Crystal & Symmetry & System & Method & Remark & Result & expt. \\
\hline
Ti5VC6 & C2/m, #12 & - & DFT-LDA & - & density of states within about 0.4 eV of the Fermi level 0.250 states/eV per atom & - \\
ZnSn3O4 & P4mm & - & DFT-LDA & - & calculated smallest direct gap 1.638 eV & - \\
InAl5PAs5 & Cm, #8 & - & GGA-PBEsol & doubtful & hole mass (harmonic mean over directions) 0.237 m_e & - \\
K2Te3 & Pnma & - & GGA-PBEsol & - & lattice constant a 16.04 Å; lattice constant b 10.15 Å; lattice constant c 4.435 Å; density 4.241 g/cm³; mean distance to the nearest neighbour 3.098 Å; shortest distance from K to its first shell of neighbours 3.470 Å & a = 15.952, b = 10.343, c = 4.645 Å (diffraction, on the paper's own axes) \\
Zr2HfO6 & P-3m1, #164 & under 7.5 GPa & GGA-PBE & - & electron effective mass 0.87 electron masses & - \\
Hf3ZrO8 & I-42m, #121 & ε_biax = -2.4% in the (100) plane & GGA-PBE & - & volume 11 Å³ per atom & - \\
Ba3Zr2Te7 & I4/mmm & - & GGA-PBE & - & lowest optical phonon at the zone centre (negative if imaginary) -31.13 cm⁻¹ & - \\
W3NbS8 & P-6m2, #187 & - & GFN1-xTB (tight binding) & without LO-TO splitting & highest zone-center phonon 446 cm⁻¹ & - \\